Simulation summary

ReC (space group No. 221) by r2SCAN meta-GGA → volume 12 Å³ per atom
NiTeO3 (space group Pnma) by HSE06 hybrid DFT → largest atomic moment 1.72 μB, magnetisation 0.00 T, lead of parallel spins over the best other order -21 meV per magnetic atom [experimental value: ordered moment = 1.88 μB (for Ni, along b, 2.5 K, neutron powder diffraction)]
V3O (space group C2/m), (40-1) surface by DFT (PBEsol) → work function 3.7 eV
CuGa<sub>5</sub>Se<sub>4</sub> (space group No. 82) by r²SCAN+rVV10 → volume 24 Å³ per atom
ZrVZn<sub>4</sub> (space group No. 216), (111) face by r2SCAN meta-GGA → surface energy 1.7 J/m²
Cm<sub>3</sub>TaO<sub>7</sub> (space group No. 63) by r²SCAN+rVV10 → volume 14 Å³ per atom
NiSnSi<sub>2</sub>O<sub>6</sub> (space group No. 15) by r²SCAN+U → density 4.71 g/cm³, energy above competing phases 119 meV/atom
VTc<sub>2</sub>Ge (space group No. 225), (211) face by r²SCAN+rVV10 → surface energy 3.0 J/m²